Calculated properties

When I substituting for Te in Sb2Se2Te in R-3m (1 in 7) is calculated with rVV10, the substitutional energy is -0.40 eV.
We ran HSE06 on VSnO4 in Cmmm, No. 65 and found that its V/N is 10.8 Å³ per atom.
We ran r²SCAN on a lead-on-phosphorus substitution (PbP) (site 1 of 2) in CaP in P-62m, No. 189 (1 in 18) and found that its substitutional energy is 2.58 eV.
When Co substituting for Pd in CaPd2NiGa4 in R-3m (1 in 8) is calculated with r2SCAN+rVV10, the density of states N(E) averaged over approximately E_F ± 0.4 eV is 0.402 states/eV per atom.
When a lead-on-gallium substitution (PbGa) (site 2 of 2) in Ga4Al3P7 in Imm2, No. 44 (1 in 8) is calculated with r2SCAN+SOC, the substitutional energy is 2.46 eV.
We ran HSE06 on Br substituting for Se in Ge6SSeTe4 in P1 (1 in 4) and found that its computed max. energy gap near E_F is 0.702 eV and its computed energy of the lowest unoccupied state relative to the highest occupied state is 0.000 eV.
When an antimony-on-iridium substitution (SbIr) in Y2Ir2O7 in Fd-3m, No. 227 (1 in 8) is calculated with vdW-DF3-opt1, the density of states N(E) averaged over approximately E_F ± 0.4 eV is 0.374 states/eV per atom.
When the (110) surface of UAu2Al2 in Cmme (4.3 Å film) is calculated with LDA (remark: not the ground state), the surface energy σ is 1.49 J/m².
When YCo2P2 in P4/nmm, No. 129 is calculated with r²SCAN, the lattice parameter along the a axis is 3.914 Å and the c-axis lattice parameter is 8.974 Å.
We ran WC on the (110) face of HfZrAg2 in P4mm, No. 99 (12.1 Å film) (remark: doubtful: it includes the strain energy of another functional's geometry) and found that its surface energy σ is 1.85 J/m².
When a mercury-on-cadmium substitution (HgCd) (site 3 of 4) in MgCd4Zn3S8 in Pm, No. 6 (1 in 8) is calculated with HSE06, the computed max. energy gap near E_F is 2.269 eV and the computed energy of the lowest unoccupied state relative to the highest occupied state is 2.269 eV.
We ran optB88-vdW on a bismuth-on-selenium substitution (BiSe) (next to 3 Hf) in HfZrSe2Te2 in P-3m1, No. 164 (1 in 16) (remark: doubtful: it includes the strain energy of another functional's geometry) and found that its substitutional energy is 2.52 eV.
When a silicon-on-copper substitution (SiCu) (site 1 of 2) in enargite-type Cu3SbS4 (1 in 12) is calculated with LDA (remark: doubtful: it includes the strain energy of another functional's geometry), the substitutional energy is -0.47 eV.
We ran HSEsol on the (11-20) surface of ScPdGa in P-6m2 (13.1 Å film) (remark: doubtful: it includes the strain energy of another functional's geometry) and found that its surface energy σ is 1.77 J/m².
When the (010) surface of In4GaAs3Sb2 in Cm (6.6 Å film) is calculated with SOGGA, the valence band maximum below the vacuum level is 4.75 eV.
When Zn2In2O5 in R3m, No. 160 is calculated with PBEsol+D3, the electron band mass is 0.14 m_e.
When Zr5TiZn4 in P4/mmm, No. 123 is calculated with r2SCAN+rVV10, the density of states N(E) averaged over approximately E_F ± 0.2 eV is 0.672 states/eV per atom.
When Pt3TiNi2Al9 in R3, No. 146 is calculated with WC (remark: doubtful: it includes the strain energy of another functional's geometry), the E_form is -0.63 eV atom⁻¹.
We ran PBEsol on the (11-20) face of NiAs-type TiSe in P6_3/mmc, No. 194 (8.4 Å film) and found that its E_vac − E_F is 3.81 eV.
When hcp Co in P6_3/mmc, No. 194 is calculated with LDA, the V/N is 10.0 Å³ per atom. Measurements on it find a volume of 11.08 Å³/atom (diffraction).
We ran r²SCAN on Ni substituting for Pd (site 4 of 4) in YPd9In2 in P4/mmm (1 in 18) and found that its lattice parameter along the a axis is 4.030 Å, its c-axis lattice parameter is 12.02 Å, its average bond length at the dopant site (12 nearest neighbors) is 2.830 Å and its ΔV_atom/V_atom is -0.767 %.
We ran HSE12s on the (101) surface of Ti4VGe3 in I4/mcm (6.6 Å film) and found that its E_vac − E_F is 3.81 eV.
We ran r2SCAN+SOC on RbWCl6 in R-3m, No. 166 (remark: doubtful: it includes the strain energy of another functional's geometry) and found that its E_form is -1.37 eV atom⁻¹.
We ran PBEsol on Ba2Zn2Se3S in Pm and found that its E_form is -1.30 eV atom⁻¹.